DFT results

ordered Cd0.25Zn0.75S [#215], substitutional Hg on the Zn site, 1 in every 12 substituted by PBE+D3 -> computed max. energy gap near E_F 1.446 eV, computed E_gap (HOMO-LUMO) 1.446 eV [experiment: Cd0.25Zn0.75S (alloy, P63mc): band gap 3.2 eV (film, optical absorption)]
VFeCoAl [F-43m] by PBE+rVV10L -> computed E_gap 0.0 eV
GeSe2 (100) [#43], film 12.8 angstroms in thickness by GGA-PBE -> ionization potential 5.4 eV
rock-salt LiCl [Fm-3m], (001) surface, 5.1 Å film by LDA -> surface energy σ 0.2 J/m2
cotunnite-type CaF2 (010), film 8.9 angstroms in thickness by r²SCAN -> CBM depth below vacuum 0.7 eV
Ti3NbCo8 [#115] by GGA-PBE -> electronic DOS in a window of about ±0.4 eV centered on the Fermi energy 1.437 states/eV per atom
ordered GaTe0.5Se0.5 [#164], nanosheet, 2 ML by PBE+D3(BJ) -> average nearest-neighbor distance 2.518 Å, geometric thickness (center to center of the outermost atoms) 13.17 Å, average interlayer distance d 8.372 Å
HfTaSe4 [#10], nanosheet, 2 ML by rev-vdW-DF2 -> energy of cleavage 0.4 J/m2
ordered In0.8Ga0.2Sb (100) [#44], film 9.1 angstroms in thickness by PET-MAD-S 1.6 (machine-learned potential) -> surface energy σ 0.5 J/m2
In3Al2BN6 [P31m] by GGA-PBE (remark: doubtful) -> average ε_∞ 7.388, isotropically averaged refractive index n(λ → ∞) 2.718
PbF4 [#139], nanosheet, 1L nanosheet by PET-OMAD-S+D3(BJ) (machine-learned potential) -> energy of cleavage 0.3 J/m2
ordered In0.5Al0.5As0.5P0.5 (11-20) [#156], film 4.1 angstroms in thickness by r²SCAN -> average nearest-neighbor distance 2.373 Å, z_max − z_min of the slab's atomic positions 2.493 Å, minimum interatomic distance 2.307 Å
ZnSnTe2 [#123] by vdW-DF (remark: doubtful) -> electronic DOS in a window of about ±0.4 eV centered on the Fermi energy 0.273 states/eV per atom
ordered PbHf0.5Ti0.5O3 [#25], neutral Ti-on-Pb antisite defect, 30-atom supercell by GGA-PBE -> computed max. energy gap near E_F 1.895 eV, computed E_gap (HOMO-LUMO) 0.236 eV
ordered Ga0.5Al0.5As0.75Sb0.25 [#160], neutral vacancy on the Al sublattice (next to 1 As and 3 Sb), 32-atom supercell by GGA-PBE -> mean outward relaxation of the nearest neighbours around the defect -0.308 Å, largest atomic shift in the host crystal 0.350 Å
ordered In0.5Ga0.5As0.5Sb0.5 (11-20) [#160], film 6.6 angstroms in thickness by PET-MAD-S 1.6 (machine-learned potential) -> surface energy σ 0.6 J/m2
cubic Gd2O3 by r²SCAN -> largest single-site spin moment (m_max) 6.854 Bohr magnetons
Sr4Bi3 [#220] by WC (remark: doubtful: the average over energy may be far from the value at the Fermi level itself, and can even change the other way) -> electronic DOS in a window of about ±0.4 eV centered on the Fermi energy 0.546 states/eV per atom
CoFe [#187] by MACE-MPA-0 (machine-learned potential) -> mean atomic volume 12 Å³ per atom [experiment: CoFe (Pm-3m): volume 11.66 Å³/atom (diffraction)]
WTeSe [#12] by HSE06@PBE -> computed E_gap 1.2 eV
Cr2TiS4 [C2/m], (001) surface, 15.8 Å film by GGA-PBEsol -> workfunction 4.8 eV
ordered Mg0.2Cd0.2Zn0.6Se (100) [#44], film 4.1 angstroms in thickness by PET-OMat-S (machine-learned potential) -> surface energy σ 0.3 J/m2
Sc3In2N5 [C2/m] by SCAN -> computed max. energy gap near E_F 1.818 eV, computed E_gap (HOMO-LUMO) 1.818 eV
Hf2SiAs3 [#115], substitutional Zr on the Hf site, 25% Zr-doped by rSCAN -> electronic DOS in a window of about ±0.4 eV centered on the Fermi energy 0.283 states/eV per atom
Cu2NF [P-4m2], neutral N vacancy, 32-atom cell, from the pure elements by PET-OMat-S (machine-learned potential) -> ΔE_f -1.8 eV
Ag3In2BiO6 [C2/m], (010) surface, 15.3 Å film by PBEsol0 -> ionization potential 6.0 eV
SnGe [R-3m] by LDA -> computed E_gap 0.0 eV
Hf2SnSiO8 [Immm] by GGA-PBE -> mean atomic volume 11 Å³ per atom
ordered Al0.5In0.25Ga0.25Te0.25Se0.75, substitutional Sn on the Al site (next to 1 Ga and 3 Se) in a sheet, 1 in every 8 substituted by r2SCAN+rVV10 (remark: doubtful) -> energy of substitution 1.9 eV
Cu2Te4BrCl, sheet by HSE -> ionization potential 6.0 eV
Pt4RuIrNi2Si8 [#8] by GGA-PBEsol -> formation energy -0.7 eV per atom
ScAl3O6 [#146] by MACE-MPA-0 (machine-learned potential) -> mean atomic volume 9 Å³ per atom